{"compound": "Pb₃Bi₂S₆", "space_group": "Cmcm", "method": "rev-vdW-DF2", "G_iso [GPa]": 16.5, "polycrystalline Young's modulus E [GPa]": 44.7, "isotropic Poisson's ratio": 0.359, "C11 [GPa]": 93.7, "C12 [GPa]": 40.9, "C13 [GPa]": 31.5}
{"compound": "double perovskite Cs₂TlAgBr₆", "method": "MS2", "ΔH_f [eV atom⁻¹]": -1.08}
{"compound": "spessartine (Mn₃Al₂Si₃O₁₂)", "lab value": "volume 9.78 Å³/atom (156 K, diffraction)", "method": "revTPSS", "volume per atom [Å³ per atom]": 9.9}
{"compound": "alpha-Co₂Si", "lab value": "volume 10.89 Å³/atom (diffraction)", "method": "GGA-PBE", "volume per atom [Å³ per atom]": 10.6}
{"compound": "1T-TiSe₂", "method": "r2SCAN+rVV10", "remark": "without LO-TO splitting", "ω_max(Γ) [cm^-1]": 302}
{"compound": "NaSi₃BO₈", "space_group": "P1̄", "lab value": "bulk modulus 69 GPa (reedmergnerite, single crystal, high-pressure X-ray diffraction)", "method": "PBE, Reuss's bound, as under hydrostatic pressure", "bulk modulus B [GPa]": 62}
{"compound": "Bi2MoO6", "space_group": "P21/c", "method": "revPBE+D3", "remark": "D3 may have made this false", "ΔH_f [eV atom⁻¹]": -1.60}
{"compound": "rock salt CsF", "space_group": "Fm3̄m", "lab value": "a = 6.01 Å (cF8)", "method": "BEEF-vdW", "lattice constant a [angstrom]": 6.211}